Calculated properties

crystal & space group & case & method & result & measured \\
\hline
TaNb & Pm-3m & spin-orbit: if heavy & Ziman's formula (on r2SCAN's electron-phonon coupling, with PBEsol's spin-orbit correction) & phonon-limited TCR at room temperature (r2SCAN, including any SOC correction) 0.353 % per K & - \\
orthorhombic CuNi2Ca2 & Immm & - & r²SCAN & volume 18.2 Å3/atom & - \\
orthorhombic-I ZrO2 & Pbca & - & HSE06+D3 & calculated smallest direct gap 5.62 eV; ρ 6.22 g/cm³; decomposition energy ΔE_d (compound minus competing phases) 6 meV/atom & ZrO2 (monoclinic, P21/c): smallest direct gap = 5.3 eV (electron energy loss spectroscopy); ZrO2 (phase not stated): density = 6.1 g/cm³ (ceramic, approximate value) \\
triclinic ZrBa4N4 & P-1 & - & r²SCAN & ρ 5.69 g/cm³; decomposition energy ΔE_d (compound minus competing phases) 20 meV/atom; cohesive energy per atom 4.68 eV atom⁻¹ & - \\
orthorhombic CuGd2RbS4 & Cmcm & - & r²SCAN & elastic shear modulus 33 GPa; elastic modulus (E) 82 GPa & - \\
tetragonal GaIn2Na & P4/mmm & - & GGA-PBEsol & net spin moment 0.00 μB/atom & - \\
orthorhombic Mn3Co2O8 & Pmn2_1 & - & r2SCAN, with HSE06's ε∞ & static ε_r 14.1 & - \\
monoclinic W4Gd2O15 & P2_1/c & - & r2SCAN+U & volume 16.3 Å3/atom & - \\
monoclinic Ca2Ge3O8 & C2/m & - & DD-RSH-CAM with spin-orbit coupling & calculated minimum direct energy gap less the fundamental gap with the dielectric-dependent range-separated hybrid DD-RSH-CAM 0.31 eV & - \\
orthorhombic Hf2Sr3O7 & Ccce & - & r²SCAN & volume 14.6 Å3/atom & - \\
orthorhombic InZr4C2 (001) surface & Cmcm & - & r²SCAN & E_surf 1.69 J m⁻² & - \\
cubic CaS & F-43m & - & DD-RSH-CAM & calculated minimum direct energy gap less the fundamental gap with the dielectric-dependent range-separated hybrid DD-RSH-CAM 0.10 eV & - \\
Na2Ti3O7 & P21/m & - & r2SCAN, on the structure from r2SCANh & electronic contribution to the dielectric constant (r2SCAN) 4.16 & - \\
orthorhombic PtLi2O2 & Immm & temperature: 300, mass of: Li, mass: 23.0 & Boltzmann equation in r2SCAN, with Li's mass set to 23 & off-diagonal share of the phonon thermal conductivity at room temperature from r2SCAN Boltzmann transport with one atomic species assigned a different mass 2.34 %; four-phonon contribution to the total scattering rate of heat-carrying phonons at room temperature with one element's mass modified (BTE, r2SCAN) 19.3 %; phonon mean free path at 50% cumulative lattice thermal conductivity at room temperature (BTE, r2SCAN, one element's mass changed) 16.6 nm; κ_L along a at room temperature (BTE, r2SCAN, one element's mass modified) 16.01 W m⁻¹ K⁻¹; b-axis lattice thermal conductivity at room temperature (BTE, r2SCAN) with the atomic mass of one element changed 8.32 W m⁻¹ K⁻¹; κ_ph ∥ c (300 K, phonon BTE, DFT-r2SCAN, modified mass for one element) 6.57 W m⁻¹ K⁻¹ & - \\
tetragonal ZrHf3O8 & I-42m & - & Boltzmann equation in r2SCAN & fraction of the phonon thermal conductivity carried by interband tunneling at room temperature (r2SCAN BTE) 25.79 %; κ_L anisotropy (max/min) at room temperature from the r²SCAN phonon BTE 1.12; lattice thermal conductivity along the least conductive direction at room temperature (BTE, r2SCAN) 2.92 W m⁻¹ K⁻¹; mean ratio of phonon line width to phonon frequency at room temperature (DFT-BTE, r2SCAN) 7.29 %; κ_l,avg (300 K, phonon BTE, r2SCAN) 3.15 W m⁻¹ K⁻¹; r²SCAN κ_l,avg at room temperature and grain size d = 20 nm 2.82 W m⁻¹ K⁻¹ & - \\
trigonal ZnCu2 (01-11) surface & P-3m1 & - & r²SCAN & E_surf 1.24 J m⁻² & - \\